Simulation summary

With DFT (r2SCAN), we obtain for BaIn2 (P6_3/mmc, hexagonal) an average volume per atom of 33.2 Å³ per atom.

With DFT (r2SCAN), we obtain for Na2AlF6 (P2_1/c, monoclinic) an average volume per atom of 13.2 Å³ per atom.

Calculations on KYbAsO4 (R-3, rhombohedral) with DFT (r2SCAN) yield an average volume per atom of 17.9 Å³ per atom.

Calculations on RaBe2Si2O7 (Pmn2_1, orthorhombic) with DFT (r2SCAN) yield an average volume per atom of 11.5 Å³ per atom.

With r2SCAN+rVV10, we obtain for Fr2Ga2As2Se (C2/m, monoclinic) an average volume per atom of 31.6 Å³ per atom.

With DFT (r2SCAN), we obtain for La6Ag3N (P21/c) an average volume per atom of 29.4 Å³ per atom.

With DFT (r2SCAN), we obtain for Ca3Pt2In (Immm, orthorhombic) an average volume per atom of 24.4 Å³ per atom.

Calculations on ZnHfN2 (I-42d) with DFT (r2SCAN) yield an average volume per atom of 13.4 Å³ per atom.

With DFT (r2SCAN), we obtain for NiIr2Zn8 (Immm, orthorhombic) an average volume per atom of 13.8 Å³ per atom.

With DFT (r2SCAN), we obtain for Al2O3 (C2/c, monoclinic) an average volume per atom of 11.6 Å³ per atom. Measurements on Al2O3 (R-3c) find a volume of 8.53 Å³/atom (diffraction).

Calculations on Mg4In15Ga (P4/mmm) with DFT (r2SCAN) yield an average volume per atom of 24.3 Å³ per atom.

With r2SCAN+rVV10, we obtain for antifluorite Na2Po an average volume per atom of 34.0 Å³ per atom.

Calculations on Ba2AgSi3 (Fmmm, orthorhombic) with DFT (r2SCAN) yield an average volume per atom of 26.7 Å³ per atom. Measurements on Ba2AgSi3 (Fddd) find a volume of 26.30 Å³/atom (diffraction).

With DFT (r2SCAN), we obtain for Mg5Sn2Ge2 (Cmce, orthorhombic) an average volume per atom of 21.7 Å³ per atom.

With r2SCAN+rVV10, we obtain for Pb2BiInS5 (Cmc2_1, orthorhombic) an average volume per atom of 24.7 Å³ per atom.

Calculations on MgMnCo (P4mm, tetragonal) with DFT (r2SCAN) yield an average volume per atom of 14.6 Å³ per atom.

With DFT (r2SCAN), we obtain for NdMgNi4H7 (F-43m, cubic) an average volume per atom of 8.6 Å³ per atom.

With r2SCAN+rVV10, we obtain for Cs6TeI2Br2 (C2/m, monoclinic) an average volume per atom of 58.6 Å³ per atom.

Calculations on Tl2RuBr6 (P4/mnc, tetragonal) with r2SCAN+rVV10 yield an average volume per atom of 29.1 Å³ per atom.

Calculations on Ba4BiAsCl2 (P2/m, monoclinic) with r2SCAN+rVV10 yield an average volume per atom of 37.9 Å³ per atom.

With DFT (r2SCAN), we obtain for FeNiPtCu (I-4m2) an average volume per atom of 12.4 Å³ per atom.

With r2SCAN+rVV10, we obtain for C40H24N2Ni2O10 (P-1, triclinic) an average volume per atom of 11.2 Å³ per atom.

With r2SCAN+rVV10, we obtain for LaZnBi2 (I4/mmm, tetragonal) an average volume per atom of 27.7 Å³ per atom.

With DFT (r2SCAN), we obtain for La4IrGe2 (C2/m, monoclinic) an average volume per atom of 28.2 Å³ per atom.